crystal, symmetry, lab value, functional, result
Ag2CdIn2, C2/m, -, r²SCAN, colour CIELAB (L*) 91; colour CIELAB (a*) -2; colour CIELAB (b*) -1; colour CIELAB (C*) 2
Cs5LiAs2 (cesium lithium arsenide), "P63/mmc, no. 194", -, r²SCAN+rVV10, electron mass (in the ab plane) 0.28 m_e; electron mass (along c) 0.25 m_e
Ba4PbCl10 (barium lead chloride), "R-3m, no. 166", -, r²SCAN+rVV10, formation energy -2.69 eV/atom
La3Al2MoO9, P-3m1, -, r²SCAN+U, distance to the next valence band of its spin 0.18 eV
GaLiTeS, "Cc, no. 9", -, r²SCAN, distance to the next valence band 0.31 eV
SrCaZr8(PO4)12, P-1, -, r²SCAN, hole mass (at 7° from b) 25 m_e; hole mass (at 14° from the normal to the bc plane) 26 m_e; hole mass (at 17° from c) 30 m_e
GdS (gadolinium sulfide), "Fm-3m, no. 225", -, HSE06, calculated band gap 0.00 eV
PdRh2Te2 (palladium rhodium telluride), "Ibam, no. 72", -, r²SCAN, width of hyperbolic range 0.00 eV; mean interband ε2 from 800 to 2500 nm 42
KMg4Mn6O15 (potassium magnesium manganese oxide), "Im-3m, no. 229", -, r²SCAN+U, permittivity at 633 nm (ε1) 2.7; permittivity at 633 nm (ε2) 0.76
Y2Cs2Te3Se, "P3m1, no. 156", -, HSE06, calculated band gap 1.86 eV
Cs4RbNaAs2 (cesium rubidium sodium arsenide), "P-6m2, no. 187", -, r²SCAN+rVV10, mean electron effective mass 0.20 m_e
Sr-In-Sn compound Sr6In5Sn, "Cmmm, no. 65", -, r²SCAN, plasma frequency 4.18 eV; rms Fermi velocity 6.33 ×10⁵ m/s; resistivity times mean free path 19.0 ×10⁻¹⁶ Ω m²; lowest plasma frequency 4.03 eV; highest plasma frequency 4.29 eV; resistivity times mean free path along best axis 17.5 ×10⁻¹⁶ Ω m²
C26H20B2Cl2N4O4, "P-1, no. 2", -, r²SCAN+rVV10 shifted to the HSE06 gap, refractive index at 589 nm (at 40° from b) 1.58; refractive index at 589 nm (at 45° from c) 2.10; refractive index at 589 nm (at 50° from a) 2.68
MgV6O5F19, P1, -, r²SCAN+U+rVV10, volume 12.4 Å³/atom
Y-Hf-Pd compound Y2HfPd9, "P4/mmm, no. 123", -, r²SCAN, formation energy -0.89 eV/atom
double perovskite TaAlSr2O6, -, -, r²SCAN + spin-orbit coupling, conduction spin splitting coefficient α 0.00 eV Å
LaMgBi2, P4/nmm, -, r²SCAN+rVV10, colour CIELAB (L*) 72; colour CIELAB (a*) -4; colour CIELAB (b*) -6; colour CIELAB (C*) 7
Sr-Mg-Al compound Sr6MgAl, "I4/mmm, no. 139", -, r²SCAN, states at the Fermi level per eV per atom of its element (Sr 4d) 0.63; states at the Fermi level per eV per atom of its element (Al 3p) 0.80
lawsonite (CaAl2Si2O7(OH)2·H2O), "Pnma, no. 62", "volume = 8.86 Å³/atom (233 K, diffraction)", r²SCAN, volume 8.9 Å³/atom
KNa2SnF8 (potassium sodium tin fluoride), "P2/m, no. 10", -, r²SCAN, mean Bader basin volume (K) 20.1 Å³; mean Bader basin volume (Na) 8.4 Å³; mean Bader basin volume (Sn) 9.3 Å³; mean Bader basin volume (F) 17.0 Å³
LiTlF4 (lithium thallium fluoride), "I41/a, no. 88", -, r²SCAN shifted to the HSE06 gap, refractive index at long wavelengths 1.62; electronic permittivity 2.63; refractive index at 589 nm 1.64; birefringence at long wavelengths 0.029; birefringence at 589 nm 0.032; Abbe number 39
Fr5RbH6 (francium rubidium hydride), "C2/m, no. 12", -, r²SCAN+rVV10, "electrons per atom (filled shells, Rb 4p) 6.0; band centre from the valence band top (filled shells, Rb 4p) -10.93 eV; electrons per atom (filled shells, H 1s) 1.6; band centre from the valence band top (filled shells, H 1s) -0.75 eV"
C3H18ClLaNO13P3, "Cc, no. 9", -, r²SCAN+rVV10, mean Bader basin volume (N) 8.4 Å³; mean Bader basin volume (H) 3.2 Å³; mean Bader basin volume (La) 17.8 Å³; mean Bader basin volume (C) 9.6 Å³; mean Bader basin volume (P) 3.4 Å³; mean Bader basin volume (O) 17.1 Å³
Pt2Ge3 (platinum germanide), "R-3c, no. 167", -, r²SCAN, reflectance (450 nm) 51 %; reflectance (550 nm) 57 %; reflectance (633 nm) 56 %; reflectance (650 nm) 56 %